Calculated properties

AgLaSbF (P4/nmm, No. 129) | v2-sregTM | density of states within about 0.2 eV of the Fermi level 0.033 states/eV per atom
AlFeNaH₆ (P312, No. 149), biaxial ε_∥ = +0.75%, (0001) plane | DFT-r2SCAN | volume 8.9 Å³/atom
Ni₉Fe₂As (P4/mmm, No. 123) | DFT-r2SCAN | net moment 0.98 μB/atom
ordered Mg₁.₅Zn₀.₅Pd (Cmmm, No. 65) | PET-OMAD-S (machine-learned potential) (remark: without LO-TO splitting) | top optical phonon 279 cm-1
CoFe₂Cu₃ (Pm, No. 6) | PET-OMat-S (machine-learned potential) | energy of formation 0.15 eV/atom
Ni3AgSn2Sb (Cm), at 4 GPa | WC | calculated band gap 0.00 eV
K2S5 (C2/m) | DFT-r2SCAN | volume 24.9 Å³/atom; vs experiment: K2S5 (P212121): volume = 26.66 Å³/atom (diffraction)
CdGaInO₄ (R3m, No. 160) | MACE-MPA-0 (machine-learned potential) | volume 13.3 Å³/atom
Cd₂As₂O₇ (P1̄, No. 2) | DFT-PBEsol | extinction coefficient at 193 nm 0.674
VTa₂TiS₈ (P2/m, No. 10) | BEEF-vdW | density of states within about 0.4 eV of the Fermi level 0.504 states/eV per atom | spin polarisation near the Fermi level 28.65 % | largest spin moment on one atom 1.446 μB
Ni₂PdLa₃ (P4/mmm, No. 123) | DFT-r2SCAN | volume 22.9 Å³/atom
ordered Hf₀.₇₅Zr₀.₂₅O₂ (Amm2, No. 38), biaxial ε_∥ = +1%, (001) plane | DFT-PBEsol | static permittivity 136.4
Mg₂Ba₂Sb₃ (C2/m, No. 12), -0.5% uniaxial strain parallel to [001] | DFT-PBEsol (remark: doubtful: the gap is so narrow that the bands may be inverted) | mean electron mass 0.37 m_e
Nb₂WZr₂C₅ (R3̄m, No. 166) | DFT-HSE06 | calculated band gap 0.00 eV
Hf₃GeO₈ (I4̄2m, No. 121) | DFT-r2SCAN | elastic constant C33 356.7 GPa | elastic constant C44 16.29 GPa | Poisson's ratio (Hill average) 0.393
Ni₂BaSi (R3m, No. 160) | DFT-PBEsol | density of states within about 0.2 eV of the Fermi level 0.836 states/eV per atom